Q: What does DFT-PBE give for ordered Cd$_{0.5}$Zn$_{0.5}$O in Cm, no. 8 (-1.5% (001) biaxial strain)?
A: The volume is 14.4 Å³ per atom.

Q: What does DFT-PBE give for ordered Ta$_{0.4}$Nb$_{0.6}$N in P$\bar{6}$m2, no. 187 (-2.25% (0001) biaxial strain)?
A: The lattice constant a is 2.891 Å, the lattice constant c is 14.57 Å, the density is 11.20 g/cm³, the mean distance to the nearest neighbour is 2.212 Å, the shortest distance from Nb to its first shell of neighbours is 2.214 Å and the longest distance from Nb to its first shell of neighbours is 2.222 Å.

Task: estimate the DFT-PBE result for ordered AlP$_{0.5}$Sb$_{0.5}$ in P$\bar{4}$m2, no. 115.
Answer: formation energy -0.33 eV per atom

Task: estimate the DFT (r2SCAN) result for SnSe$_{2}$O$_{6}$ in Pa$\bar{3}$, no. 205 (uniaxially strained by +1.5% along [001], zero transverse strain).
Answer: energy relative to the unstrained cell 0.266 meV/atom and uniaxial stress, positive in tension 0.828 GPa

Task: estimate the PBE0 result for Ti2Pt2GeSi in R3m (+2% biaxial strain in the (11-20) plane).
Answer: calculated smallest direct gap 2.596 eV

Q: What does r2SCAN+D3(BJ) give for SbGaNAs in R3m, no. 160?
A: The density of states within about 0.2 eV of the Fermi level is 0.413 states/eV per atom and the mean Fermi velocity is 5.637 10⁵ m/s.

Task: estimate the DFT-PBE result for Pt$_{2}$PdIrSi$_{4}$ in Pm, no. 6 (remark: doubtful: it includes the strain energy of another functional's geometry).
Answer: formation energy -0.65 eV per atom

When AgInSe2 (I-42d) is measured, the volume is 27.27 Å³/atom (diffraction).
Task: estimate the DFT-PBEsol result for chalcopyrite AgInSe2 in I-42d.
Answer: volume 27.3 Å³ per atom

Task: estimate the PET-OMat-S (machine-learned potential) result for TaW$_{4}$N$_{5}$ in P$\bar{6}$m2, no. 187 (remark: without LO-TO splitting).
Answer: highest zone-center phonon frequency 474 cm⁻¹

Q: What does DFT-PBE give for ordered Sn$_{0.75}$Si$_{0.25}$O$_{2}$ in R$\bar{3}$, no. 148 (same cell size and shape as Sn$_{3}$GeO$_{8}$)?
A: The calculated smallest direct gap is 0.666 eV.

Task: estimate the DFT-PBEsol result for hexagonal Li$_{3}$P in P6$_{3}$/mmc, no. 194.
Answer: calculated band gap 0.62 eV

Q: What does DFT-PBE give for IrCo$_{4}$Al$_{7}$ in Pmmm, no. 47 (-1% (001) biaxial strain)?
A: The volume is 14.7 Å³ per atom.

Experimentally, unstrained Zn3P2 (tetragonal, P42/nmc) has a band gap of 1.5 eV (direct).
Q: What does mBJ give for alpha-Zn3P2 in P42/nmc (-2% biaxial strain in the (100) plane)?
A: The calculated smallest direct gap is 1.138 eV.

Q: What does DFT-PBE give for ordered MgGe$_{0.5}$Si$_{0.5}$O$_{3}$ in Cc, no. 9 (uniaxially strained by +3.6% along [010])?
A: The calculated band gap is 3.40 eV.

Q: What does MACE-MPA-0 (machine-learned potential) give for Ba$_{2}$SbNbO$_{6}$ in P4/mmm, no. 123 (remark: without LO-TO splitting)?
A: The highest zone-center phonon frequency is 578 cm⁻¹.

Q: What does DFT-PBE give for Tb$_{6}$Y$_{4}$CoAl$_{3}$ in P6$_{3}$/mmc, no. 194?
A: The lattice constant a is 9.515 Å and the lattice constant c is 9.654 Å.

Q: What does PET-OMat-S (machine-learned potential) give for MgZnO2 in Pmn21 (+0.8% biaxial strain in the (001) plane)?
A: The volume is 12.4 Å³ per atom.

Task: estimate the DFT-PBE result for MoNbTi$_{2}$O$_{8}$ in C2/m, no. 12.
Answer: density of states within about 0.4 eV of the Fermi level 0.412 states/eV per atom, spin polarisation near the Fermi level 23.75 % and largest spin moment on one atom 1.125 μB

As measured, ZrC (Fm-3m) has a bulk modulus of 223 GPa (rock salt, single crystal, from measured single-crystal elastic constants).
Q: What does DFT-PBEsol give for rock-salt ZrC in Fm$\bar{3}$m, no. 225?
A: The bulk modulus is 237 GPa.

Q: What does MACE-MPA-0 (machine-learned potential) give for PdNiSi$_{2}$ in Pmc2$_{1}$, no. 26?
A: The volume is 13.4 Å³ per atom.

Measurements on unstrained SiO2 (rutile (stishovite), P42/mnm) find a highest zone-centre phonon of 967 cm⁻¹ (Raman scattering).
Q: What does non-SCC DFTB (tight binding) give for SiO$_{2}$ in P6$_{3}$22, no. 182 (+1.2% (0001) biaxial strain) (remark: without LO-TO splitting)?
A: The highest zone-center phonon frequency is 1241 cm⁻¹.

Q: What does DFT-PBE give for CuMnO$_{2}$ in P$\bar{1}$, no. 2 (uniaxially strained by +3% along [001])?
A: The longest distance from Cu to its first shell of neighbours is 1.868 Å and the mean transverse strain is -1.325 %.

Q: What does DFT-PBEsol give for a 2D form of Ge$_{2}$CO$_{2}$ (in-plane ε$_{xx}$ = ε$_{yy}$ = +1.5%)?
A: The energy relative to the unstrained cell is 4.367 meV/atom and the mean in-plane stress, positive in tension is 2.574 N/m.

Task: estimate the DFT (LDA) result for Mg$_{2}$TiGeO$_{6}$ in R3, no. 146 (uniaxially strained by +1% along [0001]).
Answer: lattice constant a 4.963 Å, lattice constant c 13.74 Å, density 4.503 g/cm³, mean distance to the nearest neighbour 1.890 Å, shortest distance from Mg to its first shell of neighbours 2.018 Å and longest distance from Mg to its first shell of neighbours 2.153 Å